K2Te3 (Pnma): theory against experiment

### Volume
| source | value | notes |
|---|---|---|
| PBEsol | 36.11 Å³/atom | calculated |
| r2SCAN+rVV10 | 36.8 Å³/atom | calculated |
| PBE | 39.47 Å³/atom | calculated |
| PBE+D3(BJ) | 36.2 Å³/atom | calculated |
| LDA | 35.08 Å³/atom | calculated |
| r2SCAN | 38.27 Å³/atom | calculated |
| PET-OMat-S (machine-learned potential) | 39.44 Å³/atom | calculated |
| measured | 38.32 Å³/atom | diffraction |
| measured | 37.70 Å³/atom | diffraction |